compound  symmetry  case  measured  theory  remark  result
VMnGa  I4mm  -  -  DFT (PBEsol)  -  density of states N(E) averaged over approximately EF ± 0.2 eV 1.047 states/eV per atom; mean Fermi velocity ⟨vF⟩ 2.094 10⁵ m/s; GH 93.81 GPa; Hill-averaged Young's modulus 243.4 GPa; c11 318.1 GPa; c12 154.4 GPa
YAu2Ge2  I4/mmm  -  -  WC  -  volume 19.6 Å^3/atom
nickel aluminum sulfide NiAl₂S₄  C2/m, no. 12  on the lattice of NiGa2S4  -  optB86b-vdW  -  largest atomic spin magnetic moment 1.202 μB
strontium tin telluride SrSnTe₂  R3̄m, no. 166  -  -  r2SCAN meta-GGA  -  hole eff. mass (directional harmonic avg.) 0.333 mₑ
MgTe  R3m  -1% biaxial strain in the (0001) plane  unstrained MgTe (F-43m): band gap = 3.67 eV (2 K)  DFT (PBEsol)  -  calculated Eg (direct) 2.383 eV
V6RuMo  P4/mmm  -  -  HSE06 hybrid DFT  -  density of states N(E) averaged over approximately EF ± 0.2 eV 0.805 states/eV per atom
hafnium zirconium oxide Hf₃ZrO₈  P4̄m2, no. 115  -0.75% biaxial strain in the (100) plane  -  PBE0-1/3  -  calculated bandgap energy 7.58 eV
strontium iron hydride Sr₂FeH₆  Fm3̄m, no. 225  -  -  PET-OMAD-S (machine-learned potential)  -  K0 49 GPa
gallium aluminum arsenide GaAlAs₂  Pmm2, no. 25  -  -  DFT (PBEsol)  -  transverse elastic wave velocity in the polycrystal 3.029 km/s; θD^el 353.3 K
potassium beryllium antimonide KBeSb  P6̄m2, no. 187  -  -  DFT (PBEsol)  -  volume 27.1 Å^3/atom
CoPtSe4  P2/m  -3% uniaxial strain along [010]  -  DFT (PBEsol)  -  calculated bandgap energy 0.00 eV
ScRuCo2C  P4/mmm  -  -  PBEsol+SOC  -  net magnetization 0.19 Bohr magnetons per atom
Ac₂NSeI  C2/m, no. 12  -  -  DFT (PBEsol)  -  volume 30.5 Å^3/atom
Pt₄Ge₄TeS₃  R3, no. 146  -  -  r2SCAN meta-GGA  -  ΔEf -0.57 eV/atom
GeSi₄C₅  I4̄m2, no. 119  -  -  r2SCAN meta-GGA  -  mass density 3.827 g/cm^3; mean NN distance 1.897 angstrom; lattice constant a 3.110 angstrom; c lattice constant 21.98 angstrom; average nearest-neighbor distance at the 4-coordinate Ge site 1.956 angstrom
K₂Na₂MgZn₃P₄  Fmm2, no. 42  -  -  AM05  -  ΔEf -0.43 eV/atom
CoRu₇ intermetallic  Fm3̄m, no. 225  -  -  PET-OMat-S (machine-learned potential)  -  vL (polycrystal) 6.507 km/s; transverse elastic wave velocity in the polycrystal 3.736 km/s; θD^el 519.6 K
LaZnPb intermetallic  P6₃mc, no. 186  -  -  DFT (PBEsol)  -  min. optical phonon freq. at Γ (imag. as negative) -48.70 1/cm
CaFeOS  P2₁, no. 4  -  -  HSE06 hybrid DFT  doubtful: differences from other cells or methods may come from unequal k-meshes, smearings or other settings  largest atomic spin magnetic moment 3.325 μB
silver bismuth oxide AgBiO₂  R3̄m, no. 166  -  -  RPA@r2SCAN  -  energy per atom referenced to the C2/m structure 40.12 meV/atom
AuC₂N₃  Cmcm, no. 63  -  -  SOGGA  -  calculated bandgap energy 2.43 eV
InZr6Al  P4/mmm  -  -  PET-OMat-S (machine-learned potential)  -  c44 61.40 GPa; Poisson's ratio (Voigt–Reuss–Hill average) 0.284; vL (polycrystal) 4.855 km/s; transverse elastic wave velocity in the polycrystal 2.667 km/s; θD^el 317.4 K
CuInAl3GaO8  R3m  -  -  HSE06 hybrid DFT  -  calculated bandgap energy 1.45 eV
GaBNSb  Pmc2₁, no. 26  -  -  r2SCAN+SOC  -  ΔEf -0.03 eV/atom